Calculated properties

[hybrid DFT (HSE06)] InTl4Br7 (#12): calculated band-gap energy = 2.65 eV
[r2SCAN+rVV10] Mn2GeSe4 (#121): calculated band-gap energy = 1.57 eV
[hybrid DFT (HSE06)] BaMnRhO6 (P312): calculated band-gap energy = 1.02 eV
[r2SCAN+rVV10] BiCa4SbS (#63): calculated band-gap energy = 1.10 eV
[r2SCAN+rVV10] SrLi2GeTe4 (#121): calculated band-gap energy = 0.32 eV
[hybrid DFT (HSE06)] LiBH4 (lithium tetrahydroborate) (#62): calculated band-gap energy = 8.43 eV
[DFT (r2SCAN)] AgZn3 (P-6m2): calculated band-gap energy = 0.00 eV; vs expt.: Ag0.25Zn0.75 (alloy, P63/mmc): band gap 0 eV (a metal, no gap)
[hybrid DFT (HSE06)] Se2S (#4): calculated band-gap energy = 2.22 eV
[hybrid DFT (HSE06)] U2S3I2 (#12): calculated band-gap energy = 1.02 eV
[hybrid DFT (HSE06)] Pu2LaNa3S6 (#12): calculated band-gap energy = 2.09 eV
[r2SCAN+U] CrP4O11 (#2): calculated band-gap energy = 2.20 eV
[GW (G₀W₀@r2SCAN)] ullmannite-type IrSbSe: calculated band-gap energy = 1.77 eV
[hybrid DFT (HSE06)] SnY2Te (#123): calculated band-gap energy = 0.00 eV
[hybrid DFT (HSE06)] PuPaTh2Se4 (#10): calculated band-gap energy = 0.00 eV
[hybrid DFT (HSE06)] SeF (#1): calculated band-gap energy = 2.80 eV
[hybrid DFT (HSE06)] InTl2NaBr6 (#148): calculated band-gap energy = 3.31 eV
[hybrid DFT (HSE06)] VZrBa2S6 (#225): calculated band-gap energy = 0.00 eV
[GW (G₀W₀@r2SCAN)] CdZnSe2 (P3m1): calculated band-gap energy = 2.05 eV; vs expt.: CdZnSe2 (alloy, F-43m): band gap 2.1 eV (experimental value quoted from Adachi's 2009 compilation)
[hybrid DFT (HSE06)] Na4Tb3BiS8 (R-3m) (remark: 4f levels left out): calculated band-gap energy = 3.12 eV
[hybrid DFT (HSE06)] Ge2SiF8 (#12): calculated band-gap energy = 6.13 eV
[hybrid DFT (HSE06)] C15H11BrO2S (#2): calculated band-gap energy = 3.55 eV
[hybrid DFT (HSE06)] pyrochlore samarium zirconate (remark: 4f levels left out): calculated band-gap energy = 4.83 eV
[hybrid DFT (HSE06)] Na3FeS3O12 (#148): calculated band-gap energy = 3.52 eV
[hybrid DFT (HSE06)] BaMoO4 (barium molybdate(VI)) (#141): calculated band-gap energy = 5.42 eV; vs expt.: BaMoO4 (scheelite, I41/a): optical gap 4.3 eV (powder, solid-state synthesis at 900 C, crystallite size 154 nm, UV-Vis absorption)
[hybrid DFT (HSE06)] RhCoLa2O6 (#12): calculated band-gap energy = 0.95 eV
[r2SCAN+U] 6H-Ru2FeBa3O9: calculated band-gap energy = 0.00 eV
[DFT (r2SCAN)] Pr7Li8Ge10 (#65) (remark: 4f levels left out): calculated band-gap energy = 0.00 eV
[DFT (r2SCAN)] GaRh4La2Si3 (#115): calculated band-gap energy = 0.00 eV
[DFT (r2SCAN)] GaInPd2Sr (#129): calculated band-gap energy = 0.00 eV
[hybrid DFT (HSE06)] Na4PaPu3S8 (R-3m): calculated band-gap energy = 0.00 eV
[hybrid DFT (HSE06)] C9H10N4O3 (P-1): calculated band-gap energy = 3.90 eV
[hybrid DFT (HSE06)] BiGaTe (Cm): calculated band-gap energy = 1.50 eV